Calculated properties

r2SCAN+rVV10 run on SiC6P2H18Cl4 (P21/c) finished: crystallographic density Dx = 1.59 g/cm³, decomposition energy (negative if stable) = 3 meV/atom, cohesive energy = 3.83 eV per atom
r2SCAN run on Zr4Os2N (Fd-3m) finished: mean atomic volume = 17.0 Å^3/atom
HSE06 run on Sr2ScSbO6 (P2_1/c) finished: calculated minimum direct band gap = 5.79 eV
the study of doping limits (r2SCAN+rVV10, against HSE06's band edges) run on BaZn(CN2)2 (Pbca) finished: EC − EF at the n-type doping limit = 1.445 eV, Fermi-level limit for hole doping, measured upward from the top of the valence band = 1.02 eV
r2SCAN run on Au5In (R32) finished: shear modulus G = 18 GPa, elastic modulus = 53 GPa
r2SCAN run on (110)-oriented Ti3P-type Nb3Si surface (P4_2/n) finished: surface formation energy = 2.19 J/m2
HSE06 run on Ag3SbTe3 (R-3) finished: calculated minimum direct band gap = 1.14 eV, calculated band gap with SOC = 0.84 eV
r2SCAN run on V-phase Sc2AlSi2 finished: shear modulus G = 80 GPa, elastic modulus = 193 GPa
r2SCAN run on Ta5Si3N (P6_3/mcm) finished: mean atomic volume = 14.3 Å^3/atom
HSE06 run on tetragonal rutile tin dioxide finished: calculated electronic band gap = 2.92 eV; vs lab value: band gap = 3.5 eV (n-type electrode)
the study of a defect in DD-RSH-CAM (with r2SCAN's lattice and size correction) run on monoclinic yttrium oxytungstate, substitutional Na impurity at the Y site (NaY) finished: DD-RSH-CAM donor transition level below the conduction band minimum = 3.89 eV, defect acceptor level above the VBM (DD-RSH-CAM) = 2.46 eV, DD-RSH-CAM depth of the defect's deepest level from the nearer band edge = 2.46 eV
r2SCAN run on YPt2Au3 (Imm2) finished: crystallographic density Dx = 15.95 g/cm³, decomposition energy (negative if stable) = 7 meV/atom, cohesive energy = 4.94 eV per atom, total density of states (TDOS) at EF = 0.26 per eV per atom
r2SCAN+rVV10 run on (110)-oriented CdIn2GeN4 surface (I-42m) finished: surface formation energy = 1.80 J/m2
r2SCAN run on NiSi3P4 (I-42m) finished: shear modulus G = 71 GPa, elastic modulus = 176 GPa
r2SCAN run on Sc9Mg3O2 (P-3m1) finished: E_surf for the lowest-energy termination of the most easily formed face = 1.05 J/m2, WF of the most easily formed facet in its most stable termination = 3.14 eV
HISS run on ZnCN2 (I-42d) finished: calculated HISS band gap = 5.55 eV, calculated Eg^dir − Eg (HISS) = 0.41 eV; vs lab value: band gap = 4.32 eV (indirect gap)